DFT results

[HSE06 hybrid DFT] Al5P3As2 (space group Imm2), at 4 GPa: calculated direct gap E_g,dir = 2.086 eV
[r2SCAN meta-GGA] MnAu2Ga (space group Fm-3m), +2.4% uniaxial strain along [110], other dimensions held: average nearest-neighbor distance = 2.769 Å, shortest Au–neighbor distance in the first coordination shell = 2.765 Å, longest Au bond length in the first coordination shell = 2.826 Å
[PET-MAD-S 1.6 (machine-learned potential)] Ti2ZnN (space group P63/mmc), -1% biaxial strain in the (0001) plane: lowest ω_opt(Γ) (< 0 if imaginary) = 76.65 1/cm
[r2SCAN meta-GGA] orthorhombic SiC (silicon carbide) (space group Imm2) (remark: without LO-TO splitting): highest optical phonon frequency at Γ = 909 1/cm [expt.: SiC (3-layer polytype, F-43m): highest zone-centre phonon 795 cm⁻¹ (Raman)]
[DFT-LDA] YGeTe (space group P4/nmm): E_form = -1.01 eV/atom
[MS-B86bl] tetragonal Cs2K2OBr2 (space group I4/mmm): atomic volume = 40.2 Å^3/atom
[DFT (PBEsol)] Mg2SiTe4 (space group I-42m): elastic stiffness coefficient c33 = 24.19 GPa, elastic stiffness coefficient c44 = 14.45 GPa, VRH Poisson's ratio = 0.333, longitudinal sound velocity v_l (polycrystalline) = 2.868 km/s, transverse sound velocity v_t of the polycrystalline aggregate = 1.434 km/s, Debye characteristic temperature from elastic data = 148.5 K
[TM] cubic ordered Hf0.5Zr0.5Mn2 (space group F-43m) (remark: doubtful: it includes the strain energy of another functional's geometry): E_form = -0.22 eV/atom
[EAM (force field)] Fe2Pd7 (space group Fmmm): compression modulus = 194 GPa
[rev-vdW-DF2] monoclinic Zr3TiP2Se4 (space group Pm): atomic volume = 21.6 Å^3/atom
[DFT (PBEsol)] hexagonal hafnium gallium nitride (Hf2GaN) (space group P63/mmc): compression modulus = 171 GPa
[LMBJ] Li2MgHgN2 (space group R3m): conduction-band effective mass = 0.13 m_0
[PET-OMAD-S (machine-learned potential)] tetragonal intermetallic TiNi2Al3 (space group P4/mmm): atomic volume = 13.1 Å^3/atom
[BEEF-vdW] tetragonal silver nickel aluminum oxide (AgNi2AlO4) (space group I-42m), +2.4% biaxial strain in the (110) plane: max. atomic spin moment m_s = 1.522 μ_B, strain energy E_s = 5.911 meV atom⁻¹, ⟨σ_∥⟩ (tension positive) = 3.430 GPa
[GW (G0W0 from HSE06)] rhombohedral sodium barium phosphide (Na4BaP2) (space group R-3m): calculated direct gap E_g,dir = 1.725 eV
[PET-OMAD-S (machine-learned potential)] tetragonal AgGa3As2Se2 (space group P-4m2): E_form = -0.35 eV/atom
[BLYP] cubic lanthanum silver silicide (La2AgSi) (space group Fm-3m): electronic DOS in a window of about ±0.2 eV centered on the Fermi energy = 0.976 states/eV per atom, average electron speed at the Fermi level = 2.485 10⁵ m/s
[r2SCAN+SOC] PdP2 (space group C2/c): calculated direct gap E_g,dir = 0.927 eV
[PBEsol+DMFT] cubic intermetallic ScTiMn4 (space group F-43m): largest paramagnetic-state d-shell local moment at long times = 0.591 μ_B, largest instantaneous d-electron local moment = 2.103 μ_B, m*/m_band = 1.629
[r2SCAN meta-GGA] monoclinic Cd3Zn2Se4Te (space group Cm): mean separation ⟨d⟩ between zinc and its 4 closest neighbors = 2.516 Å
[DFT (PBEsol)] tetragonal AcAgOTe (space group P4/nmm): hole conductivity effective mass (directional harmonic mean) = 0.311 m_0, VRH shear modulus G = 31.14 GPa, VRH-averaged elastic modulus E = 80.75 GPa, elastic stiffness coefficient c11 = 131.2 GPa, elastic stiffness coefficient c12 = 46.52 GPa
[DFT-LDA] hexagonal lithium silver telluride (LiAgTe) (space group P-6m2): atomic volume = 23.9 Å^3/atom
[DFT (PBEsol)] tetragonal intermetallic MgCoGa (space group I4mm): electronic DOS in a window of about ±0.2 eV centered on the Fermi energy = 0.495 states/eV per atom, average electron speed at the Fermi level = 3.980 10⁵ m/s, spin polarization near the Fermi level = 23.38 %, VRH shear modulus G = 56.49 GPa, VRH-averaged elastic modulus E = 139.9 GPa, elastic stiffness coefficient c11 = 148.6 GPa
[TM] trigonal Ac2AsH2Br (space group P-3m1): atomic volume = 22.4 Å^3/atom